Simulation summary

As2 Ca1 Sr1 Zn1 (space group Cmc2₁), +1.6% biaxial strain in the (100) plane, other dimensions held by PBEsol → lowest optical phonon at the zone centre (negative if imaginary) 76.02 cm⁻¹
Cu5 Sr1 (space group F4̄3m) by PBEsol → volume 14.9 Å³/atom; vs measured: Cu5 Sr1 (P6/mmm): volume = 16.21 Å³/atom (diffraction)
N4 Nb1 Ti1 V2 (space group P3m1) by PET-OMat-S (machine-learned potential) → elastic constant C44 82.87 GPa, Poisson's ratio (Hill average) 0.360
Al3 As2 Sb1 (space group P31m) by PBEsol → elastic constant C13 32.80 GPa, elastic constant C33 133.2 GPa, elastic constant C44 27.28 GPa, Poisson's ratio (Hill average) 0.277, Vickers hardness (empirical estimate) 5.105 GPa, longitudinal speed of sound in a polycrystal 5.294 km/s
Pd3Ag2AuO6 (space group P2/m) by r2SCAN (remark: without LO-TO splitting) → top optical phonon 605 cm-1
Fe1 Ga1 (space group Cmcm) by vdW-DF2 (remark: not the ground state) → net moment 0.93 μB/atom
Au1 In3 Zr4 (space group P4/mmm) by r2SCAN → resistivity from phonons at 300 K (in the basal plane) 19.37 μΩ cm, resistivity from phonons at 300 K (along c) 64.17 μΩ cm, electrons' mean free path at 300 K 7.251 nm
C3 Ge1 Si6 (space group R3m) by LAK → density of states within about 0.2 eV of the Fermi level 0.133 states/eV per atom